Simulation summary

[GGA-PBEsol] lanthanum oxychloride (LaOCl) in P4/nmm, tetragonal: static dielectric constant ε_0 = 15.5 [experiment: LaOCl (P4/nmm): static permittivity = 10.8 (nanostructure, along c)]
[r²SCAN] Si3Ge2Sn in P3m1, -0.5% biaxial strain in the (0001) plane: strain energy per atom = 0.719 meV per atom, direction-averaged in-plane stress σ_ip (positive for tension) = -0.906 GPa
[GGA-PBE] CaCdF4 in P4/mmm, tetragonal, on the lattice of CaMgF4 (remark: without LO-TO splitting): highest optical phonon frequency at Γ = 446 cm⁻¹
[PET-OMAD-S (machine-learned potential)] GaAlAsSb in R3m, rhombohedral: formation energy = -0.23 eV/atom
[revPBE] magnesium metasilicate (MgSiO3) in Ibam, orthorhombic: hole eff. mass (directional harmonic avg.) = 2.289 m_0
[GGA-PBEsol] perovskite-type rubidium niobate in Amm2, orthorhombic, -3% biaxial strain in the (001) plane: lowest q = 0 optical phonon frequency ν_opt (minus sign if imaginary) = 159.3 cm⁻¹, average ε_∞ = 5.321, directionally averaged long-wavelength refractive index = 2.307
[PBE0@PBE] WMoTe4, sheet: calculated minimum direct energy gap = 2.207 eV
[EDIP (force field)] 3C-silicon carbide in F-43m, cubic, +1.5% biaxial strain in the (110) plane: mean atomic volume = 10.6 Å3/atom [experiment: unstrained SiC (F-43m): volume = 10.35 Å³/atom (diffraction)]